{"compound": "(100)-oriented Zn₅Se₄Te surface", "space_group": "No. 119", "system": "thickness t = 4.1 Å", "method": "BLYP+D3(BJ)", "computed Eg (direct) [eV]": 2.124}
{"compound": "Mo₂S₃Se", "space_group": "No. 8", "method": "HSE06@PBE", "computed Eg (direct) [eV]": 1.891}
{"compound": "Al₂Si₂O₇", "system": "(001) slab, ~9 Å thick, indexed on the ordered crystal's axes, outermost Al replaced by Sc", "method": "HSE06 hybrid DFT", "computed Eg (direct) [eV]": 3.198}
{"compound": "InGaSe₂", "space_group": "No. 160", "system": "ultrathin sheet, 1L", "method": "HSE06@PBE", "computed Eg (direct) [eV]": 2.429}
{"compound": "Zn2SSe", "space_group": "P63mc", "method": "GGA-PBE", "computed Eg (direct) [eV]": 1.375}
{"compound": "(010)-oriented In₃AlAs₄ surface", "space_group": "No. 8", "system": "thickness t = 8.4 Å", "method": "revTPSS", "computed Eg (direct) [eV]": 1.323}
{"compound": "monoclinic indium monoselenide", "system": "ultrathin sheet, 2-layer", "experiment": "bulk InSe (hexagonal layered): smallest direct gap 1.4 eV", "method": "PBE+D3(BJ)", "computed Eg (direct) [eV]": 1.694}
{"compound": "(110)-oriented tetragonal silver gallium sulfide surface", "system": "thickness t = 6.0 Å", "experiment": "bulk AgGaS2 (chalcopyrite, I-42d): band gap 2.6 eV (direct, approximate)", "method": "HSE06@PBE", "computed Eg (direct) [eV]": 2.841}
{"compound": "hafnium oxide (HfO₂)", "space_group": "No. 61", "system": "(001) face, thickness t = 5.0 Å", "experiment": "bulk HfO2 (phase not stated): smallest direct gap 5.9 eV", "method": "GGA-PBEsol", "computed Eg (direct) [eV]": 3.231}
{"compound": "Pb₃SSe₂", "space_group": "No. 71", "method": "GGA-PBE", "computed Eg (direct) [eV]": 0.444}
{"compound": "GaAlO3", "space_group": "R-3", "system": "(10-11) surface, 16.3 Å film", "experiment": "GaAlO3 (alloy, R-3c): band gap 6.45 eV (film, XPS energy-loss onset)", "method": "HSE06@PBE", "computed Eg (direct) [eV]": 4.329}
{"compound": "NaC", "space_group": "I41/acd", "system": "(110) surface, 12.0 Å film", "method": "HSE06@PBE", "computed Eg (direct) [eV]": 4.427}
{"compound": "CaBGeP", "system": "(100) slab, ~8 Å thick, indexed on the ordered crystal's axes, outermost Ge replaced by Zr", "method": "HSEsol", "computed Eg (direct) [eV]": 0.480}
{"compound": "tetragonal tin monoxide", "system": "ultrathin sheet, 2-layer", "experiment": "bulk SnO (P4/nmm): smallest direct gap 2.27 eV", "method": "DFT-LDA", "computed Eg (direct) [eV]": 2.035}
{"compound": "(112̄0)-oriented Cd₂AsI surface", "space_group": "No. 160", "system": "thickness t = 4.5 Å", "method": "MS2", "computed Eg (direct) [eV]": 2.499}
{"compound": "bismuth oxyselenide (Bi₂O₂Se)", "space_group": "No. 139", "method": "HSE06@PBE", "computed Eg (direct) [eV]": 2.242}
{"compound": "HfGeO4", "space_group": "Cmmm", "system": "(100) surface, 6.5 Å film", "method": "DFT-LDA", "computed Eg (direct) [eV]": 1.820}
{"compound": "Mg₅ZnO₆", "system": "(100) slab, around 13 angstroms thick, outermost magnesium swapped out for tin", "method": "LAK", "computed Eg (direct) [eV]": 2.594}
{"compound": "TiO2", "space_group": "Pnma", "system": "(010) surface, 5.5 Å film", "experiment": "bulk TiO2 (anatase, I41/amd): smallest direct gap 3.5 eV", "method": "HSE06 hybrid DFT", "computed Eg (direct) [eV]": 5.228}
{"compound": "(112̄0)-oriented GaAlAs₂ surface", "space_group": "No. 156", "system": "thickness t = 6.0 Å", "method": "HSE06 hybrid DFT", "computed Eg (direct) [eV]": 1.977}
{"compound": "2H-aluminum phosphide", "experiment": "AlP (zincblende, F-43m): smallest direct gap 3.62 eV (300 K, excitonic gap, photoluminescence)", "method": "GGA-PBEsol", "computed Eg (direct) [eV]": 2.327}
{"compound": "(112̄0)-oriented Al₃P₂As surface", "space_group": "No. 156", "system": "thickness t = 5.9 Å", "method": "HSE06 hybrid DFT", "computed Eg (direct) [eV]": 1.084}
{"compound": "WMoSe₄", "space_group": "No. 51", "system": "ultrathin sheet, 1L", "experiment": "bulk WMoSe4 (alloy, P63/mmc): smallest direct gap 1.56 eV (optical absorption at room temperature)", "method": "HSE06@PBE", "computed Eg (direct) [eV]": 2.061}
{"compound": "HZO (HfZrO₄)", "space_group": "No. 59", "system": "(010) face, thickness t = 7.1 Å", "method": "PBE0@PBE", "computed Eg (direct) [eV]": 6.207}
{"compound": "MgZnS₂", "space_group": "No. 160", "method": "HSE06@PBE", "computed Eg (direct) [eV]": 3.611}
{"compound": "GaAlN₂", "space_group": "No. 156", "method": "PBE0@PBE", "computed Eg (direct) [eV]": 4.643}
{"compound": "(001)-oriented GeSiO₄ surface", "space_group": "No. 4", "system": "thickness t = 21.4 Å", "method": "optB88-vdW", "computed Eg (direct) [eV]": 2.559}
{"compound": "bismuth phosphate (BiPO₄)", "space_group": "No. 63", "method": "GGA-PBEsol", "computed Eg (direct) [eV]": 4.068}
{"compound": "(110)-oriented zincblende boron phosphide surface", "system": "thickness t = 11.3 Å", "experiment": "BP (F-43m): smallest direct gap 4.25 eV (film, photo- and electroreflectance)", "method": "HSE06@PBE", "computed Eg (direct) [eV]": 2.000}
{"compound": "In4AlP2As3", "space_group": "I-4m2", "method": "vdW-DF-cx", "computed Eg (direct) [eV]": 0.502}
{"compound": "calcium bromide (CaBr₂)", "system": "(001) slab, around 11 angstroms thick, outermost calcium swapped out for lead", "method": "DFT-LDA", "computed Eg (direct) [eV]": 3.002}
{"compound": "(112̄0)-oriented Zn₅S₂Te₃ surface", "space_group": "No. 160", "system": "thickness t = 6.1 Å", "method": "GGA-PBEsol", "computed Eg (direct) [eV]": 1.916}